Simulation summary

Within GGA-PBE, SrAu5 (P6/mmm) is found to have a lattice parameter a of 5.691 Å, a length of lattice vector c of 4.681 Å, a density of 13.57 g/cm³, a mean nearest-neighbor separation of 2.923 Å, a distance from strontium to the closest atom in its first coordination shell of 3.285 Å and a longest Sr–neighbour distance in the first coordination sphere of 3.684 Å. Experimentally, SrAu5 (P6/mmm) has a = 5.627, c = 4.616 Å (diffraction).

Within GGA-PBE, FePtPdNi (Pmmm) (-1.2% biaxial strain in the (010) plane) is found to have a total magnetic moment per atom of 1.17 μB per atom.

Within GGA-PBE, KSbS₂ (R3̄m) is found to have a B0 of 40 GPa.

InGa2P2As (P3m1) (at 2 GPa) was studied in rev-vdW-DF2, where its mean atomic volume equals 22.9 A^3/atom.